[DFT-LDA] vacancy-ordered double perovskite cesium chlorostannate, uniaxial strain ε = +2.4% along [001]: strain energy = 0.941 meV per atom, tension-positive uniaxial stress = 0.455 GPa
[GGA-PBEsol] HfZrTi2Si4 in Pmmm, at 5 GPa: cell volume per atom = 15 Å^3/atom
[HSE06@PBE] orthorhombic Ag2SO4 in Fddd, -3% biaxial strain in the (100) plane: computed electronic band gap = 3.1 eV [measured: unstrained Ag2SO4 (orthorhombic, Fddd): band gap 3.86 eV (powder, 300 K, UV-vis-NIR diffuse reflectance)]
[revTPSS] Pd₂GeBi in Cm, no. 8, pressure: 7.5 GPa: DOS within ~0.2 eV of EF = 0.324 states/eV per atom
[HSE06+D3(BJ)] InAu3O2 in Pmma: computed electronic band gap = 0.0 eV
[revPBE] LuYN2 in P-6m2, at 5 GPa: cell volume per atom = 16 Å^3/atom
[GGA-PBEsol] ordered In₀.₇₅Ga₀.₂₅Sb₀.₅P₀.₅ in Cmm2, no. 35, pressure: 1 GPa: computed electronic band gap = 0.0 eV
[GGA-PBE] ordered GeS₀.₅Se₀.₅Te in C2/m, no. 12: cell volume per atom = 26 Å^3/atom
[GGA-PBEsol] Pb₂CdSn₃Te₆ in P4/mmm, no. 123, uniaxial strain ε = -0.5% along [110]: lattice parameter along the a axis = 4.439 Å, lattice constant c = 18.82 Å, D_calc = 7.383 g/cm^3, average nearest-neighbor distance = 3.079 Å, shortest Sn–neighbor distance in the first coordination shell = 3.068 Å, longest Sn–neighbour distance in the first coordination sphere = 3.181 Å
[PBEsol+D3] H₄NF in P6₃mc, no. 186: cell volume per atom = 10 Å^3/atom [measured: volume 10.17 Å³/atom (diffraction)]
[PET-OMAD-S (machine-learned potential)] Ag₂PdBr₄ in P4/mmm, no. 123: enthalpy of formation = -0.3 eV/atom
[SevenNet-0 (machine-learned potential)] ScGeSbTe₄ in Cccm, no. 66: enthalpy of formation = -0.4 eV/atom